DFT (LDA) run on AgCuSn (I4mm) finished: mean density of states in a window of roughly ±0.2 eV centred on E_F = 0.259 states/eV per atom
hybrid DFT (HSE06) run on Bi5Ga5InP (Pmm2, No. 25) finished: mean density of states in a window of roughly ±0.4 eV centred on E_F = 0.063 states/eV per atom
SevenNet-0 (machine-learned potential) run on F3NO4Sn3 (R3, No. 146) finished: elastic stiffness constant C44 = 4.74 GPa, Poisson's ratio (Voigt–Reuss–Hill average) = 0.274, longitudinal sound velocity v_l (polycrystalline) = 2.335 km/s, v_t (polycrystal) = 1.303 km/s, Debye temperature from elastic constants = 162.7 K
SevenNet-0 (machine-learned potential) run on CdMg2SnTe4 (P2/m, No. 10) finished: Debye temperature from elastic constants = 199.2 K
DFT (PBEsol) run on alpha-quartz GeO2, +1.6% axial strain in the [1-100] direction (remark: without LO-TO splitting) finished: maximum zone-center phonon frequency (no LO-TO splitting) = 904 cm-1 [measured: unstrained GeO2 (P3121): highest zone-centre phonon = 960 cm⁻¹ (Raman)]
PET-OMAD-S (machine-learned potential) run on Ca2MgSe3 (P-3m1, No. 164) finished: heat of formation = -1.78 eV per atom
optB88-vdW run on LuSbSe (I4/mmm, No. 139) finished: V/N = 25.1 Å^3/atom
r2SCAN+D3(BJ) run on RhGaBr6 (C2) (remark: doubtful) finished: directional harmonic mean hole mass ⟨1/m_h*⟩⁻¹ = 1.896 mₑ
AK13 run on Al3PAs2 (P63mc) finished: calculated smallest valence-to-conduction band gap at the same k-point = 2.964 eV
DFT (r2SCAN) run on FeNiP (P-62m, No. 189), shear strain of +5.4% between the [11-20] and [0001] directions finished: mean density of states in a window of roughly ±0.2 eV centred on E_F = 0.617 states/eV per atom, spin polarization P close to the Fermi level = -32.67 %, largest local magnetic moment (spin contribution) = 2.381 Bohr magnetons, elastic strain energy = 8.923 meV/atom, shear stress σ_s = 4.792 GPa
DFT (r2SCAN) run on GeSiTa2Zr2 (Imma, No. 74) finished: first-shell Zr bond distance (max.) = 2.828 Å
SOGGA run on thortveitite-type In2O7Si2, -2% axial strain in the [001] direction (remark: without LO-TO splitting) finished: maximum zone-center phonon frequency (no LO-TO splitting) = 1140 cm-1 [measured: unstrained In2O7Si2 (C2/m): highest zone-centre phonon = 1175 cm⁻¹ (infrared spectroscopy)]
PET-OMat-S (machine-learned potential) run on Cr2IrRh (P4/mmm) (remark: doubtful: the cell and its end members may not have kept one structure) finished: ΔE_mix vs. P4/mmm CrRh and P4/mmm CrIr = -1.675 meV/atom
DFT (r2SCAN) run on ordered Sn0.6Si0.4 (Imm2, No. 44) finished: mean density of states in a window of roughly ±0.2 eV centred on E_F = 0.038 states/eV per atom
PET-OMAD-S (machine-learned potential) run on GaTaZr (Imma, No. 74) finished: Hill-averaged shear modulus G_H = 61.25 GPa, Young's modulus (Voigt–Reuss–Hill average) = 159.6 GPa, Poisson's ratio (Voigt–Reuss–Hill average) = 0.303, longitudinal sound velocity v_l (polycrystalline) = 4.588 km/s, v_t (polycrystal) = 2.438 km/s, Debye temperature from elastic constants = 307.4 K
DFT (PBEsol) run on Ga3AlAs3Bi (R3m) (remark: without LO-TO splitting) finished: maximum zone-center phonon frequency (no LO-TO splitting) = 330 cm-1